DFT results

Nb3VCrN5 [R3m] by MS0 => density of states within about 0.2 eV of the Fermi energy 0.371 states/eV per atom, spin polarisation in the vicinity of the Fermi level 8.82 %, maximum spin magnetic moment on a single atom 2.617 μB
ScTaRuIn [P4mm] by BEEF-vdW => calculated energy gap 0.00 eV
barium tantalum oxide (BaTa7O9) [P4/mmm] by DFT (PBEsol) => average volume per atom 12.6 Å³ per atom
TiW2Al6 [C222], at 12 GPa by DFT-LDA => density of states within about 0.2 eV of the Fermi energy 0.782 states/eV per atom
intermetallic ZrTi2MoZn2 [Cmmm], -1.5% uniaxial deformation along [001] by r2SCAN meta-GGA => average volume per atom 16.5 Å³ per atom
zirconium iron silicide (Zr2FeSi2) [C2/m], -1.5% uniaxial deformation along [001] by HSE06 hybrid DFT => calculated energy gap 0.00 eV
iron silicide (Fe11Si) [Cmmm], at p = 6 GPa by r2SCAN meta-GGA => total magnetic moment per atom 2.28 Bohr magnetons per atom
Hf4BC3 [Pm-3m] by MS2 => density of states within about 0.2 eV of the Fermi energy 0.259 states/eV per atom
intermetallic Co3Bi [I4/mmm] by r2SCAN meta-GGA => average volume per atom 14.3 Å³ per atom
intermetallic Hf6SnBi2 [P-62m] by DFT (PBEsol) => lowest zone-center optical phonon frequency (negative if imaginary) 52.10 cm⁻¹
GdTaO4 [I41/a] by MACE-MPA-0+D3(BJ) (machine-learned potential) => average volume per atom 12.9 Å³ per atom; vs expt.: GdTaO4 (P2/c): volume = 12.61 Å³/atom (diffraction)
GaAl2P3 [P3m1] by r2SCAN meta-GGA => stiffness matrix element C33 181.6 GPa, stiffness matrix element C44 47.92 GPa, Poisson's ratio νH in the Hill approximation 0.250, hardness (Vickers, empirical estimate) 8.152 GPa, longitudinal wave velocity of the polycrystalline aggregate 7.427 km s⁻¹, polycrystalline transverse sound velocity 4.286 km s⁻¹
L10 AuCu [P4/mmm], -0.8% uniaxial deformation along [110] by PET-MAD-S 1.6 (machine-learned potential) => elastic strain energy 0.195 meV/atom, σ_uniaxial (tensile > 0) -0.522 GPa
intermetallic Zr2ScCo3 [Immm] by r2SCAN meta-GGA => formation energy -0.20 eV/atom
Bi4Se3Te3 [R3m], +1.6% uniaxial strain along [11-20] by HSE06+D3 => calculated minimum direct energy gap 0.600 eV, elastic strain energy 1.524 meV/atom, σ_uniaxial (tensile > 0) 0.965 GPa
WAl2 [I4/mmm] by MACE-MPA-0 (machine-learned potential) => formation energy -0.01 eV/atom
AgZnGaS3 [Cm], -2% biaxial strain in the (001) plane by HSE06 hybrid DFT => calculated minimum direct energy gap 2.037 eV, direction-averaged hole mass mh (harmonic mean) 0.987 m_0
Si3Sn [Fm-3m] by optB88-vdW => calculated energy gap 0.00 eV
β-MoB [Cmcm], +0.5% biaxial strain in the (100) plane by r2SCAN meta-GGA => longest B–neighbour distance in the first coordination sphere 1.854 Å, lattice strain Δd/d0 of the (100) planes -0.355 %
Cd3SbBr3 [Pm] by DFT (PBEsol) => effective mass of electrons 0.14 m_0
AsSb5 [Cm], ε_biax = -1.6% in the (001) plane by r2SCAN+D3(BJ) => lattice parameter a 11.90 Å, cell parameter along the b axis 4.045 Å, c 8.809 Å, crystallographic density Dx 6.056 g/cm3, mean nearest-neighbour distance 2.766 Å, minimum first-shell coordination distance d_min of As 2.669 Å
intermetallic LuZn2 [P6/mmm] by DFT (PBEsol) => average volume per atom 18.1 Å³ per atom
rubidium copper silver phosphide (Rb4CuAgP2) [C2/m], C2/m ordering, 100% unlike pairs by HSE06 hybrid DFT => lattice parameter a 7.740 Å, cell parameter along the b axis 10.40 Å, c 6.145 Å, crystallographic density Dx 3.863 g/cm3, mean nearest-neighbour distance 2.907 Å
antiperovskite Co4N by DFT-LDA => density of states within about 0.2 eV of the Fermi energy 1.434 states/eV per atom, spin polarisation in the vicinity of the Fermi level -75.34 %, maximum spin magnetic moment on a single atom 1.847 μB; vs expt.: Co4N (Pm-3m): ordered moment = 1.43 μB (film, for Co, 300 K, XMCD)
manganese niobium gallium carbide (MnNbGaC) [P-6m2] by HSEsol => average volume per atom 13.2 Å³ per atom
InB6As7 [R3] by SCAN => formation energy 0.02 eV/atom
ScPbIO6 [P312] by r2SCAN+rVV10 => effective mass of electrons 0.76 m_0
δ′-Ti2N by OFR2 => average volume per atom 12.5 Å³ per atom; vs expt.: volume = 12.58 Å³/atom (diffraction)
Tl2GeClBr3 [Immm] by WC => formation energy -0.89 eV/atom
PSeSN3Cl2 [P-1], using the VSeSN3Cl2 cell parameters by r2SCAN+rVV10 => calculated energy gap 0.51 eV
tungsten carbide (W4C3) [R-3m] by HSE06 hybrid DFT => formation energy 0.21 eV/atom
intermetallic TiNiCo2 [P4/mmm], at p = 7.5 GPa by AM05 => density of states within about 0.2 eV of the Fermi energy 1.030 states/eV per atom, mean magnitude of the group velocity on the Fermi surface 2.303 10⁵ m/s, spin polarisation in the vicinity of the Fermi level -33.42 %, maximum spin magnetic moment on a single atom 0.791 μB